Computed values

[r2SCAN] Pd3LaAs2 in C2/m, No. 12: states at the Fermi level = 0.41 per eV per atom
[r2SCAN] Mn6CrGe6 in P6/mmm, No. 191: states at the Fermi level = 0.34 per eV per atom
[HSE06] barium ditelluride in Pnma, No. 62: calculated band gap = 0.91 eV
[r2SCAN+rVV10] TcTlH2Cl8 in C2/m, No. 12: bulk over shear modulus = 1.60, longitudinal sound speed = 2.61 km/s, transverse sound speed = 1.52 km/s, mean sound speed = 1.69 km/s, Debye temperature = 176 K, minimum lattice thermal conductivity = 0.38 W/(m K)
[r2SCAN] cubic perovskite PaBaO3: magnetic moment = 0.00 μB/atom
[r2SCAN+rVV10] Sn2In2S3 in C2/c, No. 15: absorption of a small sphere in water (400 to 700 nm) = 10 μm²/μm³, absorption of a small sphere in water (700 to 1350 nm) = 2.5 μm²/μm³
[r2SCAN] Sn7Pd2Ca3 in Cmmm, No. 65: colour CIELAB (L*) = 79, colour CIELAB (a*) = 2, colour CIELAB (b*) = 1, colour CIELAB (C*) = 3
[r2SCAN] AuRuY2 in Fm-3m, No. 225: volume = 21.2 Å³/atom
[r2SCAN] TiAg2CaS4 in I-42m, No. 121: quadrupole coupling size (S) = 5.52 MHz, highest NQR line (S) = 3.13 MHz
[HSE06] CaCsAsS4 in P21/m, No. 11: calculated band gap = 3.10 eV
[r2SCAN+U shifted to the HSE06 gap] Ag3UBr2Cl6 in C2/m: refractive index at 589 nm (at 30° from c) = 2.13, refractive index at 589 nm (at 41° from a) = 2.40, refractive index at 589 nm (along b) = 2.44
[r2SCAN] Ni8Si in I4/mmm: plasma frequency = 5.37 eV, rms Fermi velocity = 3.83 ×10⁵ m/s, resistivity times mean free path = 7.54 ×10⁻¹⁶ Ω m², lowest plasma frequency = 5.35 eV, highest plasma frequency = 5.43 eV, resistivity times mean free path along best axis = 6.98 ×10⁻¹⁶ Ω m²
[r2SCAN] Pr3Pt4 in R-3: resistivity times mean free path along worst axis = 35.7 ×10⁻¹⁶ Ω m²
[r2SCAN] chantalite (CaAl2SiO8H4): distance to the next valence band = 0.00 eV
[r2SCAN] Ru2AlGe in P4/mmm: absorption of a small sphere in water (400 to 700 nm) = 12 μm²/μm³, absorption of a small sphere in water (700 to 1350 nm) = 14 μm²/μm³
[r2SCAN] LaRuIrB2 in I-4m2: colour CIELAB (L*) = 70, colour CIELAB (a*) = 0.00, colour CIELAB (b*) = 0.00, colour CIELAB (C*) = 0.00
[r2SCAN+U] CaV2O9P2 in Pnma, No. 62: volume = 12.0 Å³/atom [lab value: volume = 11.91 Å³/atom (diffraction)]
[r2SCAN] La3ZnAl2 in P4/mmm: calculated band gap = 0.00 eV
[r2SCAN] SrCaO2H2Cl2 in P3m1, No. 156: electron effective mass = 0.43 m_e
[r2SCAN] Ni4PtCu4 in I4/mmm: mean Bader charge (Ni) = 0.08 e, mean Bader charge (Pt) = -0.67 e, mean Bader charge (Cu) = 0.09 e
[r2SCAN] Pd4Ti3Sb4 in Pm, No. 6: volume = 19.4 Å³/atom
[r2SCAN] magnesium cobalt sulfide in Fd-3m, No. 227: electrons per atom (filled shells, Co 3d) = 7.6, band centre from the valence band top (filled shells, Co 3d) = -1.42 eV, electrons per atom (filled shells, S 3p) = 4.8, band centre from the valence band top (filled shells, S 3p) = -3.27 eV
[r2SCAN] V4Co2Ir3 in C2/m: largest spin moment within a sphere = 1.18 μB
[r2SCAN] BaCa2YAu4 in R-3m: states at the Fermi level = 0.60 per eV per atom
[r2SCAN] Gd2MgIrO6 in P21/c: quadrupole coupling size (Mg) = 3.60 MHz, highest NQR line (Mg) = 1.05 MHz
[r2SCAN+rVV10] ZnN3H8Br in P21/c, No. 14: mean Bader basin volume (Zn) = 12.4 Å³, mean Bader basin volume (N) = 17.1 Å³, mean Bader basin volume (H) = 3.9 Å³, mean Bader basin volume (Br) = 40.0 Å³
[r2SCAN] AcScO2Se in P4mm: distance to the next valence band = 0.00 eV
[r2SCAN] IrRh2Fe2Y2B4 in Fmmm, No. 69 (remark: metallic, and in good metals electrons carry most of the heat): bulk over shear modulus = 1.92, longitudinal sound speed = 6.34 km/s, transverse sound speed = 3.51 km/s, mean sound speed = 3.91 km/s, Debye temperature = 501 K, minimum lattice thermal conductivity = 1.4 W/(m K)
[r2SCAN] Sn5GaIn in P4/mmm, No. 123: colour CIELAB (L*) = 94, colour CIELAB (a*) = 0.00, colour CIELAB (b*) = 0.00, colour CIELAB (C*) = 1
[r2SCAN] NiAuSn in F-43m: reflectance (450 nm) = 59 %, reflectance (550 nm) = 57 %, reflectance (633 nm) = 59 %, reflectance (650 nm) = 61 %
[r2SCAN] CaAl2O7B2 in R32, No. 155: formation energy = -3.06 eV/atom
[r2SCAN+rVV10] C6H2N2S2 in P-1, No. 2: elastic constant (C11) = 22.0 GPa, elastic constant (C12) = 12.3 GPa, elastic constant (C13) = 13.7 GPa, elastic constant (C22) = 35.6 GPa, elastic constant (C23) = 6.8 GPa, elastic constant (C33) = 19.1 GPa